First-principles data

[PBE] HfVO4 (Cmmm): density of states within about 0.2 eV of the Fermi energy = 0.439 states/eV per atom, spin polarization P close to the Fermi level = 100 %, largest atomic spin magnetic moment = 1.141 Bohr magnetons
[LDA] BiSbSe2Te (#160), two-dimensional crystal, layer count 1: theoretical energy gap = 0.81 eV; vs observed: bulk BiSbSe2Te (tetradymite solid solution, R-3m): band gap = 0.3 eV (77 K, scanning tunneling spectroscopy)
[PBE] Al2In2P2AsSb (#25): atomic volume = 26.3 Å³/atom
[HSE06] Hg3S2Te (#156), (11-20)-oriented surface, 8.8 Å thick layer: electron affinity = 4.32 eV
[PBE+D3(BJ)] MgZn2Te3 (Imm2), neutral Te vacancy (next to 2 Mg and 2 Zn), 30-atom cell: theoretical widest gap in the density of states around EF = 1.852 eV, theoretical HOMO-LUMO gap = 1.852 eV
[PBE+D3(BJ)] Bi2InSbTe6 (#6), two-dimensional crystal, N = 2 layers (remark: doubtful): electron affinity = 4.92 eV
[PBE] PdNiGe2 (#31), (100)-oriented surface, 14.3 Å thick layer: density of states within about 0.2 eV of the Fermi energy = 0.423 states/eV per atom
[r2SCAN+D3(BJ)] W2MoS3Se3 (#8), two-dimensional crystal, layer count 1 (remark: doubtful): valence band maximum below the vacuum level = 5.53 eV
[PBEsol] WMoAl10 (P312), Ga substituting for Al (site 2 of 5), 1 in 30: energy of substitution = 0.34 eV
[PBEsol] ZrWSi (#189) (remark: doubtful: it includes the strain energy of another functional's geometry): heat of formation = -0.59 eV atom⁻¹
[PBEsol] YSc4Al2N7 (#8): atomic volume = 11.0 Å³/atom
[r2SCAN+rVV10] In2Ga2N2AsP (Pm): theoretical HOMO-LUMO gap = 0.000 eV
[r2SCAN] HfNbAl6 (#12), (010)-oriented surface, 9.7 Å thick layer: theoretical energy gap = 0.00 eV
[PBE] Si3GeSn2 (#119), (100)-oriented surface, H-terminated 8.3 Å slab: valence band maximum below the vacuum level = 4.50 eV
[LDA] NaYAsBr (#160), (11-20)-oriented surface, 16.5 Å thick layer: theoretical energy gap = 1.46 eV
[r2SCAN] pyrite-type MgF2, (001)-oriented surface, 7.4 Å thick layer: valence band maximum below the vacuum level = 8.57 eV
[MACE-MPA-0 (machine-learned potential)] Si (C2/m), neutral Si vacancy (site 3 of 4), 48-atom cell, from the pure elements: defect formation energy = 2.28 eV
[PBE] In2AlGaP3As (#25) (remark: doubtful): mean clamped-ion dielectric constant = 10.98, static refractive index n(0) averaged over directions = 3.313
[HSE06@PBE] CsICl2 (#166), V_Cl^0 defect, simulation box of 32 atoms (remark: doubtful): theoretical widest gap in the density of states around EF = 1.895 eV
[LDA+U] TiSn3O8 (P3m1) (remark: doubtful: it includes the strain energy of another functional's geometry): mixing energy relative to TiO2 and SnO2 in the P63/mmc structure = -13.91 meV atom⁻¹
[SevenNet-0 (machine-learned potential)] CaFCl (#194): heat of formation = -3.15 eV atom⁻¹
[PBE] VB, (110) film, about 8 Å thick, with Ta for the outermost V: density of states within about 0.2 eV of the Fermi energy = 0.607 states/eV per atom
[PBEsol] alpha-LiH2N (#82), C_N defect, 12.5% C doping: total spin magnetic moment of the cell = 1 Bohr magnetons
[rVV10] TiAl3O6 (#146), V_Al^0 defect (site 3 of 3), simulation box of 40 atoms: total spin magnetic moment of the cell = 1 Bohr magnetons, largest atomic spin magnetic moment = 0.422 Bohr magnetons
[PBEsol] Mn2ZrTiO6 (R3), neutral Zr vacancy, 40-atom cell: avg. 1NN radial relaxation around the defect (+ outward, − inward) = 0.215 angstrom, maximum displacement of a host atom from its unrelaxed position = 0.365 angstrom
[HSE06] InBr (#63), (010)-oriented surface, 12.1 Å thick layer: electron affinity = 2.88 eV
[r2SCAN] Si7C (#146), As_C defect, 1 of 4 replaced: density of states within about 0.4 eV of the Fermi energy = 0.167 states/eV per atom
[SCAN] Ga3Al2As3Sb2 (#119), (100)-oriented surface, 6.3 Å thick layer (remark: doubtful: it includes the strain energy of another functional's geometry): surface energy per unit area = 0.71 J/m2
[LDA] BAs (P63/mmc), sheet, 2 layers: valence band maximum below the vacuum level = 5.18 eV
[PBEsol] In3Ga3Sb2As4 (#8), (010)-oriented surface, 19.2 Å thick layer: valence band maximum below the vacuum level = 4.55 eV
[LDA] BiSbTe3, Bi_Sb^0 defect in a sheet, 20-atom cell, chemical potentials of the pure elements (remark: doubtful: it includes the strain energy of another functional's geometry): defect formation energy = -0.20 eV
[PBEsol] γ-Ni, (001)-oriented surface, 10.4 Å thick layer: surface energy per unit area = 2.64 J/m2; vs observed: Ni (Fm-3m): mean surface energy = 2.28 J/m² (crystal-vapor)